DFT results

Crystal & Symmetry & lab value & Method & Result \\
\hline
CeRb$_{2}$TeO$_{6}$ & Fm-3m, #225 & - & r²SCAN & energy above hull 0.0 meV/atom; cohesive energy 4.68 eV/atom; density 5.97 g/cm³; formation energy with spin-orbit coupling -2.198 eV/atom \\
Ga$_{2}$RhBa$_{2}$ & C2/m, #12 & - & r²SCAN & nearest neighbours (Rh–Ga) 2.52 Å; nearest neighbours (Ba–Ga) 3.31 Å \\
C$_{18}$H$_{16}$N$_{2}$O & P-1, #2 & - & r2SCAN with spin–orbit coupling & valence spin splitting 0.00 meV; valence spin splitting coefficient α 0.00 eV Å; conduction spin splitting 0.00 meV; conduction spin splitting coefficient α 0.00 eV Å \\
Ir$_{6}$Sc$_{2}$C & Fm-3m, #225 & - & r²SCAN & interband ε2 (0.5 eV) 13; interband ε2 (0.75 eV) 27; interband ε2 (1 eV) 27; interband ε2 (1.25 eV) 28; interband ε2 (1.5 eV) 19; interband ε2 (2 eV) 21 \\
Ag2CuSiTe4 & I-4 & - & r2SCAN+rVV10 & resistivity times mean free path along worst axis 29.1 ×10⁻¹⁶ Ω m² \\
Cu$_{4}$Tm$_{3}$Si$_{4}$ & Immm, #71 & - & r²SCAN & resistivity times mean free path along worst axis 47.4 ×10⁻¹⁶ Ω m² \\
Sn$_{2}$YLa$_{2}$ & P4/mbm, #127 & - & r²SCAN & resistivity times mean free path along worst axis 66.6 ×10⁻¹⁶ Ω m²; spin polarisation of current 31 % \\
Hg$_{2}$AgAsO$_{4}$ & Pbam, #55 & - & r²SCAN & field gradient Vzz (Ag) 6.33 ×10²¹ V/m²; field gradient's asymmetry (Ag) 0.16; field gradient Vzz (As) -3.30 ×10²¹ V/m²; field gradient's asymmetry (As) 0.52; quadrupole coupling size (As) 24.8 MHz; highest NQR line (As) 12.9 MHz \\
gadolinium aluminate perovskite & - & shear modulus = 120 GPa (perovskite, isotropic aggregate), density = 7.44 g/cm³ (perovskite), bulk modulus = 191 GPa (orthorhombic perovskite, single crystal, single-crystal XRD) & r²SCAN & shear modulus 123 GPa; Young's modulus 307 GPa; Poisson ratio 0.25; density 7.44 g/cm³; hydrostatic bulk modulus 202 GPa; universal anisotropy index 0.22 \\
CuGdSrSe$_{2}$S & Cmcm, #63 & - & r²SCAN & quadrupole coupling size (Gd) 49.1 MHz; highest NQR line (Gd) 28.0 MHz; field gradient Vzz (Cu) -0.39 ×10²¹ V/m²; field gradient's asymmetry (Cu) 0.16; quadrupole coupling size (Cu) 2.05 MHz; highest NQR line (Cu) 1.03 MHz \\
AgScI4 & P2/m & - & r2SCAN+rVV10 & electrons per atom (filled shells, Ag 4d) 9.9; band centre from the valence band top (filled shells, Ag 4d) -3.01 eV; electrons per atom (filled shells, Sc 3d) 1.6; electrons per atom (filled shells, I 5p) 5.4; band centre from the valence band top (filled shells, I 5p) -2.60 eV \\
V$_{2}$TaS$_{6}$ & P-1, #2 & - & r2SCAN+rVV10 & site moments (Ta) 0.03 μB \\